Q: What does r²SCAN give for GaZn2Li (space group Pmmn)?
A: The mass per unit volume is 5.95 g/cm^3, the energy relative to the most stable decomposition products is 38 meV per atom, the E_coh per atom is 2.01 eV per atom and the density of states at the Fermi energy is 0.22 per eV per atom.

Q: What does r2SCAN+rVV10 give for InZn2AgPo4 (space group I-42m) (remark: with spin-orbit coupling)?
A: The energy relative to the most stable decomposition products is 46 meV per atom.

Q: What does r²SCAN give for TlZr2N (space group P63/mmc)?
A: The bulk elastic modulus is 138 GPa.

Q: What does r2SCAN+rVV10 give for cubic scandium(III) fluoride (spin polarisation off)?
A: The volume per atom is 16.3 Å^3/atom.
As measured, ScF3 (Pm-3m) has a volume of 16.15 Å³/atom (300 K, diffraction).

Task: estimate the r²SCAN result for Be2Nb3B4 (space group Cmmm).
Answer: mass per unit volume 6.39 g/cm^3, energy relative to the most stable decomposition products 69 meV per atom, E_coh per atom 6.41 eV per atom and density of states at the Fermi energy 0.17 per eV per atom

Task: estimate the HSE06 result for TiNaRbO3 (space group C2/c).
Answer: calculated electronic band gap 5.32 eV

Q: What does r²SCAN give for Cr2Hf2C3 (space group C2/m)?
A: The mass per unit volume is 10.00 g/cm^3, the energy relative to the most stable decomposition products is 56 meV per atom, the E_coh per atom is 6.64 eV per atom and the density of states at the Fermi energy is 0.35 per eV per atom.

Task: estimate the G0W0 from r2SCAN result for β-sodium metagallate (start: r²SCAN).
Answer: minimum direct gap from r²SCAN-based G₀W₀ 5.79 eV and lowest direct bandgap relative to the fundamental bandgap (one-shot GW from r2SCAN) 0.00 eV

Q: What does r²SCAN give for RuMg3Tm2 (space group P4/mmm)?
A: The formation energy from the elements is -0.27 eV per atom.

Q: What does r²SCAN give for the (01-13) surface of TiTaN (space group P3m1)?
A: The E_surf is 2.99 J m-2.

Q: What does r²SCAN give for the (103) surface of La3Co4Si4 (space group Immm)?
A: The work function is 3.04 eV.

Q: What does r²SCAN give for a (131) slab of Ga3Fe2Mn (space group Cmmm)?
A: The E_surf is 1.24 J m-2.

Task: estimate the r2SCAN with spin-orbit coupling result for GaNi2Zr2Sb (space group I-42d) (temperature: 300, doping: 20).
Answer: inertial (conductivity) effective mass at room temperature with 10²⁰ electrons/cm³ 0.71 m0, n-type PF_max (300 K, τ = 10 fs) 15.6 μW/(cm K²), maximum n-type power factor along the best axis at room temperature (τ = 10 fs) 16.7 μW/(cm K²), hole conductivity effective mass m*c (p = 10²⁰ cm⁻³, T = 300 K) 1.51 m0, peak thermoelectric power factor (PF) for holes at room temperature with a constant relaxation time of 10 fs 25.9 μW/(cm K²) and doping-optimized p-type power factor along the most favorable axis at room temperature for a 10 fs scattering time 33.6 μW/(cm K²)

Q: What does r2SCAN+rVV10 give for Ge3Sb2O9 (space group P63/m)?
A: The magnetic moment per atom is 0.00 Bohr magnetons per atom.

Task: estimate the r2SCAN+U result for CrLi2NaO4 (space group I-42m).
Answer: shear modulus G 26 GPa and Young's modulus (Y) 67 GPa

Q: What does r²SCAN give for PtHoGe (space group Pnma)?
A: The formation energy from the elements is -1.25 eV per atom.

Q: What does DD-RSH-CAM with spin-orbit coupling give for zinc blende boron monoarsenide?
A: The calculated electronic band gap is 1.73 eV.
In experiments on it, the band gap is 1.82 eV (zincblende).

Q: What does r²SCAN give for Cl at an interstitial site in Zr7N8 (space group P-1)?
A: The Cl binding energy (one added atom) is -2.74 eV, the relaxation volume of one Cl interstitial is 13.7 Å^3 and the difference in total cell magnetic moment (with minus without one interstitial Cl atom) is 0.00 μB.

Task: estimate the r2SCAN+U result for Ca8La8MnFe8Sn7O48 (space group P1).
Answer: magnetic moment per atom 0.00 Bohr magnetons per atom

Q: What does DD-RSH-CAM with spin-orbit coupling give for InCd2AgS4 (space group Cm)?
A: The calculated bandgap difference (lowest direct − fundamental, DD-RSH-CAM) is 0.00 eV.

Q: What does r²SCAN give for a (001) slab of InMg2LiTe4 (space group I-42m)?
A: The E_surf is 0.50 J m-2.

Task: estimate the r2SCAN+rVV10 result for Ba3O (space group Cmme).
Answer: calculated electronic band gap 0.00 eV

Task: estimate the DD-RSH-CAM with spin-orbit coupling result for CdSbO3 (space group R3).
Answer: calculated electronic band gap 2.83 eV

Task: estimate the r²SCAN result for ZnNiLa (space group Pnma).
Answer: mean E_vac for a set of vacancies 1.14 eV

Task: estimate the HSE06+D3 result for BiS2 (space group C2/m).
Answer: calculated Eg^dir 1.85 eV, calculated fundamental gap including spin–orbit effects 1.23 eV, mass per unit volume 6.73 g/cm^3 and energy relative to the most stable decomposition products 3 meV per atom
As measured, it has a band gap of 1.1 eV (monoclinic high-pressure phase, powder, UV-Vis-NIR spectroscopy).

Q: What does r2SCAN+rVV10 give for TaNb3V4O20 (space group Pm)?
A: The volume per atom is 16.4 Å^3/atom.

Task: estimate the r2SCAN+rVV10 result for GeVTe6 (space group C2/m).
Answer: calculated electronic band gap 0.22 eV

Q: What does r2SCAN, against HSE06's band edges give for H at an interstitial site in pyrochlore-type scandium pyrosilicate?
A: The EC − ED is 1.83 eV, the depth of the defect's deepest level from the nearer band edge is 1.83 eV, the acceptor transition level relative to the valence band maximum is 3.85 eV and the H⁺ interstitial formation energy at the top of the valence band (chemical potential from H2 gas) is -1.05 eV.

Q: What does GGA-PBEsol give for SrSn3 (space group R-3m)?
A: The magnetic moment per atom is 0.00 Bohr magnetons per atom.

Task: estimate the r2SCAN+rVV10 result for VFeTe2 (space group P21/c) (spin polarisation off).
Answer: volume per atom 21.0 Å^3/atom

Q: What does RPBE give for Au12Ba (space group I4/mmm) (remark: +0.08 eV on another face)?
A: The DFT-RPBE OH adsorption energy is -0.24 eV.

Task: estimate the r²SCAN result for L12 SnPt3.
Answer: formation energy from the elements -0.39 eV per atom
Measurements on SnPt3 (Pm-3m) find a formation enthalpy of -200 kJ/mol (give or take 0.022, at 298 K, by direct calorimetry).